Calculated properties

BiO3Y (space group R3c); r²SCAN+rVV10; calculated energy gap: 3.51 eV [experiment: BiO3Y (defective fluorite-type cubic, Fm-3m): smallest direct gap = 3.6 eV (film, spectroscopic ellipsometry and optical transmission)]
CaN4Ta2 (space group Ama2); DD-r²SCANH with spin-orbit coupling; calculated energy gap: 1.96 eV